- YAlO3 in R32, +2.4% uniaxial strain along [1-100]: GGA-PBEsol mean atomic volume 11 Å³ per atom [experimental value: unstrained YAlO3 (P63/mmc): volume = 12.34 Å³/atom (diffraction)]
- K2RuCl3Br3 in R3m, +2% biaxial strain in the (0001) plane: GGA-PBE mean atomic volume 31 Å³ per atom
- cubic perovskite CdCsCl3, +3% (001) biaxial strain: BLYP total energy per atom referenced to zero strain 8.027 meV atom⁻¹, direction-averaged in-plane stress σip (positive for tension) 1.243 GPa
- diamond-structure Si, at a pressure of 1.5 GPa: GGA-PBEsol mean atomic volume 20 Å³ per atom [experimental value: Si (Fd-3m) at ambient pressure: volume = 20.02 Å³/atom (300 K, diffraction)]
- TiVHfO6 in P3m1, No. 156, at a pressure of 10 GPa: r2SCAN+rVV10 net magnetic moment μ 0.1 μB/atom
- ZnMgO2 in P-6m2, No. 187, -0.75% (10-10) biaxial strain: rigid-ion Morse (force field) mean atomic volume 11 Å³ per atom
- Sr2HfTiO6 in Pmm2: LAK (remark: doubtful: it includes the strain energy of another functional's geometry) ΔHf -3.6 eV/atom
- AgVLu in Fmm2, No. 42: GGA-PBEsol net magnetic moment μ 0.0 μB/atom
- ZnHgS2 in P3m1, No. 156, -1% (10-10) biaxial strain: GGA-PBEsol unit-cell edge length c 6.513 Å, volumetric mass density 6.230 g cm⁻³, average nearest-neighbor distance 2.369 Å, min. Hg–1NN distance 2.498 Å, maximum distance from Hg to its first-shell neighbors 2.511 Å, strain along the (10-10) plane normal 1.094 %
- Ti5Cr2N7 in C2/m, C2/m order with 38% unlike pairs: GGA-PBEsol ΔHf -1.6 eV/atom
- BiSbO4 in I41/a, No. 88, at a pressure of 5 GPa: PET-OMat-S (machine-learned potential) mean atomic volume 13 Å³ per atom [experimental value: BiSbO4 (C2/c) at ambient pressure: volume = 12.86 Å³/atom (293 K, diffraction)]
- Ge in Fm-3m, No. 225: GFN1-xTB (tight binding) C11 58.61 GPa, C12 121.0 GPa, C44 -19.82 GPa
- hexagonal close-packed Ru: SevenNet-0 (machine-learned potential) mean atomic volume 14 Å³ per atom [experimental value: volume = 13.55 Å³/atom (diffraction)]
- cubic AlN in F-43m, No. 216, +1% (111) biaxial strain: PBE0 computed smallest valence-to-conduction band gap at the same k-point 5.801 eV [experimental value: AlN (F-43m): smallest direct gap = 5.93 eV (film, spectroscopic ellipsometry)]
- Ta2O5 in Cm, No. 8, [100]–[010] shear strain: +3%: r²SCAN computed band gap 3.5 eV [experimental value: unstrained Ta2O5 (phase not stated): band gap = 3.9 eV]
- Co2FeB in Pnma, No. 62: WC density of states within about 0.4 eV of the Fermi energy 0.897 states/eV per atom, degree of spin polarisation around EF -54.23 %, maximum spin magnetic moment on a single atom 2.240 μB
- NbSe2, two-dimensional structure, ε_biax = +2.4% in plane: GGA-PBE density of states within about 0.2 eV of the Fermi energy 0.969 states/eV per atom, total energy per atom referenced to zero strain 14.80 meV atom⁻¹, average in-plane stress (tensile positive) 2.615 N/m
- SnMg2SiN4 in I-4, No. 82, +2% (001) biaxial strain: GGA-PBEsol cell length a 4.805 Å, unit-cell edge length c 8.540 Å, volumetric mass density 4.235 g cm⁻³, average nearest-neighbor distance 1.892 Å, min. N–1NN distance 1.769 Å, maximum distance from N to its first-shell neighbors 1.769 Å
- PbMgB4C4 in P2/m, No. 10: SevenNet-0 (machine-learned potential) lowest ω_opt(Γ) (< 0 if imaginary) 16.77 1/cm
- CoFe6Mn in I4/mmm, No. 139: PET-OMat-S (machine-learned potential) mean atomic volume 11 Å³ per atom
- CoFeB in Amm2, No. 38, under uniaxial strain of -3% in the [100] direction: GGA-PBE cell length a 6.884 Å, b-axis lattice constant 4.286 Å, unit-cell edge length c 7.118 Å, volumetric mass density 7.945 g cm⁻³, average nearest-neighbor distance 2.082 Å, min. Fe–1NN distance 2.147 Å
- Hg2CdSeTe2 in P3m1, No. 156: r²SCAN arithmetic mean of the Voigt and Reuss shear moduli 13.35 GPa, Young's modulus E in the Hill approximation 36.26 GPa, C11 64.87 GPa, C12 33.51 GPa, C13 29.27 GPa, C33 68.93 GPa
- GeSi5 in C2/m: GFN1-xTB (tight binding) mean atomic volume 22 Å³ per atom
- insoluble anhydrite (CaSO4), under uniaxial strain of +1.6% in the [100] direction: r²SCAN mean atomic volume 13 Å³ per atom [experimental value: unstrained CaSO4 (Cmcm): volume = 12.76 Å³/atom (diffraction)]
- cubic perovskite SnPbO3 in Pm-3m, No. 221: revTPSS (remark: doubtful) harmonic mean of the directional hole effective masses 1.394 mₑ
- Al12Mo2NbTa in Pmmm, No. 47, -3% (001) biaxial strain: GGA-PBEsol density of states within about 0.4 eV of the Fermi energy 0.415 states/eV per atom, total energy per atom referenced to zero strain 30.72 meV atom⁻¹, direction-averaged in-plane stress σip (positive for tension) -11.31 GPa
- SnTiSr2O6 in Pmm2, No. 25: HSE06 computed band gap 3.7 eV
- AlNO4 in P3121, No. 152: GGA-PBEsol cell length a 4.412 Å, unit-cell edge length c 10.48 Å, volumetric mass density 2.959 g cm⁻³, average nearest-neighbor distance 1.439 Å, shortest Al nearest-neighbor distance 1.787 Å
- HfOS in P213, No. 198: PET-OMat-S+D3(BJ) (machine-learned potential) longitudinal acoustic velocity (polycrystalline average) 5.180 km/s, polycrystalline transverse sound velocity 2.637 km/s, θD^el 356.6 K
- Mg4CdO5 in I-4m2, No. 119, +0.8% (001) biaxial strain: r²SCAN strain along the (001) plane normal -1.266 %
- NbZrSrKO6 in P4/nmm, No. 129, +2.25% (001) biaxial strain, out-of-plane dimension fixed: GGA-PBEsol (remark: doubtful) harmonic mean of the directional hole effective masses 1.633 mₑ
- VS2, two-dimensional structure, ε_biax = +3% in plane: HSE06 net magnetic moment μ 0.3 μB/atom